DFT (r2SCAN) predicts that Cd4SSeTe2 [#160] has a hole mass (harmonic mean over directions) of 0.232 m_e.
DFT (PBE) predicts that La4S5O [Cm] has a volume of 25.8 Å³/atom.
DFT (PBEsol) gives neutral antisite gallium on the phosphorus sublattice (site 1 of 5) in monoclinic GaB$_4$P$_5$ [Cm] (supercell size: 30 atoms) a mean outward shift of the defect site's first shell of neighbours of 0.137 Å and a largest shift of a host atom of 0.147 Å.
PET-OMat-S (machine-learned potential) predicts that Na3AgSb4Se7S [Cm] has a volume of 26.2 Å³/atom.
rev-vdW-DF2 gives selenium-site antimony (site 5 of 7) in monoclinic Mo$_4$SSe$_7$ [Pm] (substituted fraction x = 1/14) (remark: doubtful: the moment doesn't fit the electron count, so bands are partly filled on this k-mesh) a calculated widest gap near the Fermi level of 0.676 eV and a calculated gap between filled and empty levels of 0.000 eV.
DFT (r2SCAN) predicts that rhombohedral RuPt [R-3m] (biaxial ε$_∥$ = +1% in (0001) ∥ {111}_cubic) has a density of states within about 0.4 eV of the Fermi level of 1.250 states/eV per atom.
DFT (PBEsol) gives a neutral tin-site vacancy (next to 4 Ge) in trigonal SnGe [P3m1] (supercell size: 32 atoms) a mean outward shift of the defect site's first shell of neighbours of -0.721 Å and a largest shift of a host atom of 2.242 Å.
LAK gives Rh3Co4Ru5 [C2] a density of states within about 0.4 eV of the Fermi level of 0.941 states/eV per atom, a spin polarisation near the Fermi level of -5.02 % and a largest spin moment on one atom of 2.021 μB.
DFT (PBE) predicts that Al substituting for Mn in a sheet of MnBi2Te4 (1 in 4) has a lattice constant a of 4.331 Å, a height between the outermost atoms of 10.88 Å, a mean distance from the doped site to its 6 nearest neighbours of 2.922 Å and a change in area per atom of -0.067 %.
DFT (LDA) gives the cubic LiIrGa$_2$(110) surface [Fm-3m] (film thickness 4.3 Å) (remark: doubtful: it includes the strain energy of another functional's geometry) a surface energy of 1.29 J/m2.
hybrid DFT (HSE06) predicts that a (11-20) film of InGaNAs (about 8 Å thick (on the ordered crystal's own axes), with P for the outermost As) has a calculated smallest direct gap of 1.209 eV.
PET-MAD-S 1.6 (machine-learned potential) predicts that beta-HgS [F-43m] has a volume of 26.2 Å³/atom. In experiments on it, the volume is 25.05 Å³/atom (diffraction).